Computed values

TiVO4 (Cmmm), -0.8% biaxial strain in the (100) plane by MACE-MPA-0 (machine-learned potential) → strain-induced change in total energy 2.101 meV per atom, mean biaxial stress (tension positive) -4.034 GPa
CaRhO$_{3}$ (Cmcm, No. 63) by LAK → D(E) averaged from about 0.2 eV below to about 0.2 eV above E$_{F}$ 0.268 states/eV per atom, electron spin polarization in an energy window around E$_{F}$ -99.56 %, largest on-site spin moment 0.582 Bohr magnetons
zinc-blende AlN by optB86b-vdW → volume per atom 10.6 Å3/atom [experimental value: AlN (P63mc): volume = 10.43 Å³/atom (diffraction)]
MoSeTe (P$\bar{6}$m2, No. 187) by rev-vdW-DF2 → volume per atom 22.8 Å3/atom
MoTiS4 (Cmmm), on the lattice of MoZrS4 by DFT (PBE) → calculated band-gap energy 0.00 eV
TaVC2 (P4/mmm) by DFT (PBE) → K$_{0}$ 308 GPa
Pt$_{3}$Zn$_{3}$Sn$_{2}$ (Pmm2, No. 25), biaxial ε$_{∥}$ = +1%, (010) plane by PET-MAD-S 1.6 (machine-learned potential) → volume per atom 17.2 Å3/atom
Ce$_{2}$TeI$_{2}$, two-dimensional (2D) nanosheet by DFT-LDA → calculated band-gap energy 0.00 eV